First-principles data

GGA-PBE predicts that cubic Co2Zr (space group No. 227) has a volume of 13.7 Å³/atom. As measured, it has a volume of 13.89 Å³/atom (diffraction).
GGA-PBE predicts that monoclinic WVTiGe6 (space group No. 3) ([010] axis strained uniaxially by -1.2%) has a calculated band gap of 0.00 eV.
GGA-PBE predicts that delta-Ni2Al3 (space group No. 164) ([0001] axis strained uniaxially by +0.8%) has a lattice constant a of 4.036 Å, a lattice constant c of 4.945 Å, a density of 4.720 g/cm³, a mean distance to the nearest neighbour of 2.451 Å, a shortest distance from Ni to its first shell of neighbours of 2.441 Å and a longest distance from Ni to its first shell of neighbours of 2.746 Å. In experiments on unstrained Ni2Al3 (D5_13 type, P-3m1), a = 4.04, c = 4.9 Å. In experiments on unstrained Ni2Al3 (hexagonal, P-3m1), the density is 4.76 g/cm³.
DFT-LDA gives tetragonal SnTi2PbO6 (space group No. 123) a lattice constant a of 3.880 Å, a lattice constant c of 7.759 Å, a density of 7.358 g/cm³ and a mean distance to the nearest neighbour of 2.098 Å.
optB88-vdW predicts that orthorhombic NiCoSi2 (space group No. 31) has a volume of 12.2 Å³/atom.
HSE predicts that BaO2 (space group Cmcm) has a calculated band gap of 4.05 eV.
GGA-PBEsol predicts that GaAl2Sb3 (space group I-4m2) (+1% uniaxial strain along [001]) has an electron effective mass of 0.07 m_e.
GGA-PBE predicts that rhombohedral Sn4Pd10CoMn5 (space group No. 166) has a lattice constant a of 4.494 Å and a lattice constant c of 55.38 Å.
r²SCAN gives Ag (space group Im-3m) a volume of 17.5 Å³/atom. In the lab, Ag (Fm-3m) shows a volume of 17.05 Å³/atom (293 K, diffraction).
RPBE+D3 predicts that cubic AlP (under an applied pressure of 3 GPa) has a static dielectric constant of 10.0. In experiments on AlP (F-43m) at ambient pressure, the static permittivity is 9.8 (compilation).
GGA-PBE gives rhombohedral CoMnNb2Sb2 (space group No. 160) (+3% axial strain along [11-20] at fixed cross-section) a calculated smallest direct gap of 0.276 eV.
GGA-PBE predicts that tetragonal NbZr2HfO8 (space group No. 115) (under an applied pressure of 8 GPa) (remark: doubtful) has a density of states within about 0.4 eV of the Fermi level of 0.251 states/eV per atom.
GGA-PBE gives MnNbAs2 (space group P-3m1) a density of states within about 0.2 eV of the Fermi level of 0.771 states/eV per atom, a mean Fermi velocity of 3.079 10⁵ m/s, a spin polarisation near the Fermi level of -25.93 % and a largest spin moment on one atom of 2.884 μB.
MACE-MPA-0 (machine-learned potential) gives KMn2As2 (space group I4/mmm) (remark: not the ground state) a lowest optical phonon at the zone centre (negative if imaginary) of 87.29 cm⁻¹.
r²SCAN gives hexagonal ordered PdPtGe0.5Si0.5 (space group No. 187) (at the lattice parameters of Pd2Ni2GeSi) a density of states within about 0.2 eV of the Fermi level of 0.391 states/eV per atom.
r²SCAN gives Sr2TiHfO6 (space group P4mm) (remark: doubtful: it includes the strain energy of another functional's geometry) a formation energy of -3.59 eV/atom.
GGA-PBE gives tetragonal MoGeSi (space group No. 107) a volume of 14.5 Å³/atom.
r²SCAN predicts that rhombohedral Mn3CdLi2O8 (space group No. 166) has a magnetic moment of 0.64 μB/atom.
GGA-PBEsol gives orthorhombic MnCoP (space group No. 62) a formation energy of -0.72 eV/atom.
optB88-vdW predicts that hexagonal PbO (space group No. 194) has a formation energy of -1.15 eV/atom. In experiments on PbO (red, II, P4/nmm), the formation enthalpy is -52.4 kcal/mol.
GGA-PBEsol gives monoclinic Al3YIn2N6 (space group No. 8) an electron effective mass of 0.21 m_e.
PBE+U gives LiNi2O2F (space group P4/nmm) a volume of 9.1 Å³/atom.
PBEsol+U predicts that ZnV2P4O14 (space group P-1) has a magnetic moment of 0.19 μB/atom.
HSE06@PBE gives trigonal Zn5MgS4Te2 (space group No. 156) (+4.5% biaxial strain parallel to (0001)) a calculated smallest direct gap of 1.259 eV.